First-principles data

DFT-PBEsol predicts that Sr2N (R-3m) has a volume of 28.7 Å³ per atom. r2SCAN+D3(BJ) gives a sheet of Sb2Se2Te (R-3m, No. 166) (1 layer) a theoretical VBM–CBM gap of 1.09 eV. DFT-PBE predicts that the (11-20) surface of GaAlP2 (R3m) (3.9 Å film) has a VBM depth below vacuum of 5.82 eV. HSE06@PBE predicts that a neutral B interstitial in BN (P-6m2, No. 187) (48-atom cell) (remark: doubtful) has a theoretical largest eigenvalue gap in the neighborhood of the Fermi level of 1.792 eV. In the lab, undoped BN (P-6m2) shows an optical gap of 6.04 eV (deep-UV cryogenic micro-photoluminescence of the exciton). DFT (LDA) predicts that the (110) surface plane of Zr2CN (P4/mmm, No. 123) (9.2 Å film) has a WF of 3.32 eV. PET-MAD-S 1.6 (machine-learned potential) gives a substitutional Ge impurity at the Al site (site 1 of 2) in Al4C3 (C2/m, No. 12) (under +1.2% of biaxial strain in the (11-20) plane, 1 in 16) a substitution energy E_sub of 1.50 eV. DFT-PBE gives a neutral C vacancy (site 2 of 5) in Sn2Si4C5Ge (P3m1, No. 156) (36-atom cell) a mean outward displacement of first-shell atoms from the defect site of -0.219 Å and a maximum change in position of a host atom of 1.271 Å. RPBE gives neutral Ga on the In site in InGaNAs (R3m, No. 160) (28-atom cell, from the pure elements) (remark: doubtful: it includes the strain energy of another functional's geometry) an energy of formation of -0.23 eV. revPBE gives the (110) surface plane of PtNiSi2 (P4mm, No. 99) (4.6 Å film) an electronic density of states near the Fermi level (within about 0.2 eV) of 0.232 states/eV per atom. WC predicts that the (111) surface plane of cuprite-type Ag2O (10.9 Å film) (remark: doubtful: it includes the strain energy of another functional's geometry) has a surface energy σ of 0.64 J/m². DFT-PBEsol gives Ba2TaSnO6 (Fm-3m, No. 225) an electronic density of states near the Fermi level (within about 0.4 eV) of 0.173 states/eV per atom, a GH of 67.55 GPa, a VRH Young's modulus of 174.7 GPa, a highest Gamma-point phonon wavenumber of the calculated cell of 756.5 cm⁻¹, a VRH Poisson's ratio of 0.293 and a polycrystalline P-wave velocity of 5.562 km s⁻¹. PET-OMAD-S (machine-learned potential) gives Li2AlBS4 (I-4, No. 82) a GH of 24.45 GPa, a VRH Young's modulus of 64.04 GPa, a highest Gamma-point phonon wavenumber of the calculated cell of 632.5 cm⁻¹, an enthalpy of mixing ΔH_mix from the I-42d end members LiBS2 and LiAlS2 of 23.95 meV atom⁻¹, a VRH Poisson's ratio of 0.309 and a polycrystalline P-wave velocity of 6.369 km s⁻¹.